compound & symmetry & system & expt. & theory & remark & bulk modulus B0 [GPa] \\
\hline
orthorhombic CdSnSeTe & Pmm2 & - & - & PBE+D3(BJ) & - & 37 \\
rock-salt InN & Fm-3m & - & bulk modulus 170 GPa (rocksalt) & r2SCAN meta-GGA & - & 186 \\
trigonal MgHgZn2O4 & P3m1 & - & - & GGA-PBE & - & 108 \\
chalcopyrite MgSiAs2 & I-42d & - & - & SevenNet-l3i5 (machine-learned potential) & - & 58 \\
Zn6HgTe7 & R3m & - & - & PET-OMAD-S (machine-learned potential) & - & 47 \\
trigonal SrAs2O6 & P-31m & - & - & MACE-MPA-0 (machine-learned potential) & - & 110 \\
MnCrGe2 & Fm-3m & - & - & DFT-LDA & - & 191 \\
CsCl-type RhIn & - & - & - & SevenNet-0 (machine-learned potential) & - & 158 \\
In3P2As & I-4m2 & - & - & vdW-DF2 & - & 42 \\
hexagonal NiAg & P-6m2 & - & - & DFT-LDA & - & 180 \\
tetragonal LaCrO2S & P4/mmm & - & - & PET-OMat-S (machine-learned potential) & not the ground state & 129 \\
AgTaO3 & R-3c & - & - & vdW-DF & - & 165 \\
trigonal Co5Ag6Au & P3m1 & - & - & EAM (force field) & - & 142 \\
CdCl2-type CoCl2 & R-3m & - & bulk modulus 22.9 GPa & DFT-LDA & - & 38 \\
orthorhombic Fe2NiCu2 & Immm & - & - & EAM (force field) & - & 135 \\
HfCoNiSi2 & F222 & F222 order & - & SevenNet-0 (machine-learned potential) & - & 176 \\
rock-salt KF & - & - & bulk modulus 30.5 GPa & DFT-LDA & - & 45 \\
ScHfSi & P63/mmc & - & - & MACE-MPA-0 (machine-learned potential) & - & 109 \\
cubic Ba2ZrTiO6 & Fm-3m & - & - & MACE-MPA-0 (machine-learned potential) & - & 154 \\
6R-CaGe2 & R-3m & - & - & MACE-MPA-0 (machine-learned potential) & - & 55 \\
Ag2GeO3 & Cmc21 & - & - & MACE-MPA-0 (machine-learned potential) & - & 60 \\
CdO & F-43m & - & CdO (Fm-3m): bulk modulus 150 GPa (powder, high-pressure X-ray diffraction) & SevenNet-0+D3(BJ) (machine-learned potential) & - & 96 \\
rhombohedral graphite (C) & R-3m & R-3m starting geometry (form 1) & C (diamond, Fd-3m): bulk modulus 420 GPa (single crystal) & DFT-LDA & - & 161 \\
orthorhombic SiGe & Pmc2_1 & - & - & Tersoff (force field) & - & 86 \\
rhombohedral ZrTaSiN & R3m & - & - & MACE-MPA-0 (machine-learned potential) & - & 129 \\
trigonal Se & P3_121 & - & Se (hexagonal, P3121): bulk modulus 9.1 GPa (298 K) & DFT-LDA & - & 40 \\
tetragonal BiInN2 & P4/mmm & - & - & PET-MAD-S 1.6 (machine-learned potential) & - & 151 \\
B2 ZrRu & - & - & - & GGA-PBE & - & 183 \\
orthorhombic ZrO2 & Pnma & - & ZrO2 (ZrO2 type, 7-coordinated, P21/c): bulk modulus 210 GPa & GGA-PBEsol & - & 118 \\
CuInC2O6 & R-3 & - & - & GGA-PBEsol & - & 97 \\
rhombohedral LiBiF4 & R-3m & - & - & DFT-LDA & - & 58 \\
rhombohedral Zr2Co2PSb & R3m & - & - & PET-OMat-S (machine-learned potential) & - & 145 \\